Computed values

formula, symmetry, system, method, calculated electronic band gap [eV], experiment
Mg₂SSe, P3m1, at 2 GPa, GW (G₀W₀@LDA), 4.09, -
GePb₂S₂Se, P3m1, -, WC, 0.43, -
NW₂, I4₁/amd, on the lattice of Ta2N, rev-vdW-DF2, 0.00, -
cubic O₃SrTi, -, "+1.5% biaxial strain in the (001) plane, other dimensions held", HSE06, 3.23, unstrained O3SrTi (Pm-3m): band gap = 3.2 eV (bulk)
O₆Pb₂TiZr, Fm3̄m, -, HSE06, 3.56, -
AgAlCl₆K₂, Fm3̄m, -0.8% biaxial strain in the (001) plane, GLLB-SC, 4.33, -
cubic perovskite PbSnO3, Pm-3m, -, GW (G₀W₀@PBE), 2.19, "PbSnO3 (Fd-3m): band gap = 2.8 eV (powder, UV-vis diffuse reflectance)"
hexagonal GaN, -, -1.5% uniaxial strain along [0001], AM05, 2.04, unstrained GaN (P63mc): band gap = 3.39 eV (300 K)
Al₃N₄Y, C2/m, -, PBE, 1.82, -
Tl2LiBiCl6, P4/mmm, -, r²SCAN, 1.91, -
Ge₃N₈Zr₃, C2, -1% biaxial strain in the (100) plane, B3LYP, 3.16, -
β-NaS, P63/mmc, -, GW (G₀W₀@PBE), 2.87, -
In₂Te₄Zn, Fd3̄m, -, r²SCAN, 0.23, "In2Te4Zn (I-4): band gap = 1.4 eV (indirect, photoconductivity)"
Ge₄Si₃, R3m, -2.4% biaxial strain in the (0001) plane, PBE, 0.23, -
Li2LuInI6, Fm-3m, -, HSE06, 2.28, -
γ-N₄Si₃, Fd3̄m, -, PBE, 3.33, "band gap = 4.85 eV (powder, soft X-ray emission and absorption)"